DFT results

Formula	Space group	System	measured	Method	Remark	Result
AuCuSn	I4/mmm	-	-	r²SCAN	-	D(E) averaged from about 0.2 eV below to about 0.2 eV above E_F 0.277 states/eV per atom
Zr2Zn	I4/mmm	-	-	r²SCAN	-	cell volume per atom 20 Å^3/atom
Au2Ga2Se3Te	C2	-	-	HSE06	-	calculated E_gap 1.0 eV
Cd4HgSe2Te3	Imm2	-	-	BEEF-vdW	-	enthalpy of formation -0.4 eV per atom
FeNbF6	Fm-3m	(001) in-plane biaxial strain of -0.5%	unstrained FeNbF6 (R-3): volume = 14.92 Å³/atom (diffraction)	PBEsol	-	cell volume per atom 16 Å^3/atom
Be2Zn3CdSe2Te4	C2	-2% uniaxial strain along [100]	-	PBEsol	without LO-TO splitting	top zone-centre optical mode 471 cm-1
ordered NiGe0.5Si0.5	Pmc2_1	-	-	r²SCAN	-	unit-cell parameter a 3.371 Å; cell length b 5.709 Å; c-axis lattice parameter 5.235 Å; density 7.189 g/cc; mean NN distance 2.292 Å
SrScIr4	F-43m	using the SrYIr4 cell parameters	-	r²SCAN	-	calculated E_gap 0.0 eV
RuCu2	Cmcm	-	-	PBEsol	-	calculated E_gap 0.0 eV
V2Ru2PtAu3	Fmmm	-	-	PBEsol	-	enthalpy of formation 0.0 eV per atom
LaTe2 (lanthanum ditelluride)	C2/m	-	-	HSE06	-	calculated E_gap 1.0 eV
α-silicon nitride	-	-	optical gap = 5.6 eV (powder, diffuse reflectance edge)	HSEsol	-	calculated E_gap 6.0 eV